First-principles data

Hf2W5N7 [C2/m] was studied in PET-OMAD-S (machine-learned potential), where its shear modulus (Hill average) equals 109.1 GPa and its Young's modulus (Hill average) equals 292.5 GPa.
TaNbC2 [R-3m] (on the lattice of TaMoC2) was studied in WC, where its density of states within about 0.2 eV of the Fermi level equals 0.324 states/eV per atom and its mean Fermi velocity equals 7.743 10⁵ m/s.
Within PBEsol, Cu1 O6 Pb2 Te1 [I4/m] (+2% biaxial strain in the (001) plane) is found to have a net magnetic moment of 0.10 μB/atom.
Bi2 Br1 Cl1 O4 Sr2 [Amm2] (-0.75% biaxial strain in the (001) plane) was studied in PBE, where its lattice constant a equals 5.663 Å, its lattice constant b equals 5.785 Å, its lattice constant c equals 13.05 Å, its density equals 6.000 g/cm³, its mean distance to the nearest neighbour equals 2.503 Å and its shortest distance from Sr to its first shell of neighbours equals 2.492 Å.
Within PBEsol, H1 Sb1 Te3 [R3̄] is found to have a formation energy of 0.19 eV/atom.
Ba4CaSn5O15 [P4/mmm] was studied in PBEsol, where its mean electron effective mass equals 0.17 m_e.
Al1 Cs2 F6 Na1 [Fm3̄m] was studied in CHGNet 0.3.0 (machine-learned potential), where its longitudinal speed of sound in a polycrystal equals 3.828 km/s, its transverse speed of sound in a polycrystal equals 1.818 km/s and its elastic Debye temperature equals 238.6 K.
Mo1 N3 W2 [Amm2] (+1% biaxial strain in the (001) plane) was studied in PBEsol, where its density of states within about 0.2 eV of the Fermi level equals 0.521 states/eV per atom, its energy relative to the unstrained cell equals 4.899 meV/atom and its mean in-plane stress, positive in tension equals 7.933 GPa.
Within LDA, Ge2Ga2Se5 [P-3m1] (remark: without LO-TO splitting) is found to have a highest zone-center phonon frequency of 233 cm-1.
Within MACE-MPA-0 (machine-learned potential), TiTaGe2 [R-3m] is found to have a bulk modulus of 143 GPa.
Within PET-OMAD-S (machine-learned potential), antifluorite beryllium carbide is found to have a volume of 6.7 Å³/atom. As measured, it has a volume of 6.77 Å³/atom (diffraction).
Within PBEsol, GeO2 [C2/c] is found to have a volume of 15.6 Å³/atom. When GeO2 (P42/mnm) is measured, the volume is 9.22 Å³/atom (diffraction).
A sheet of Mo2S3Se (-0.5% biaxial strain in its plane) was studied in Stillinger-Weber (force field), where its energy relative to the unstrained cell equals 0.590 meV/atom and its mean in-plane stress, positive in tension equals -0.664 N/m.
Ge6O [P-31m] (at 5 GPa) was studied in PBEsol (remark: doubtful: the k-mesh, or the interpolation on it, may be too coarse), where its density of states within about 0.2 eV of the Fermi level equals 0.469 states/eV per atom.
Within r2SCAN, BaAl4 [I4/mmm] is found to have a density of states within about 0.2 eV of the Fermi level of 0.255 states/eV per atom and a melting point of 1334 K. In experiments on BaAl4 (I4/mmm), the melting point is 1097 °C.
Within PBE+D3(BJ), Nb1 S3 Se1 W1 [P3m1] (+2% uniaxial strain along [11-20], other dimensions held) is found to have a theoretical band gap of 0.00 eV.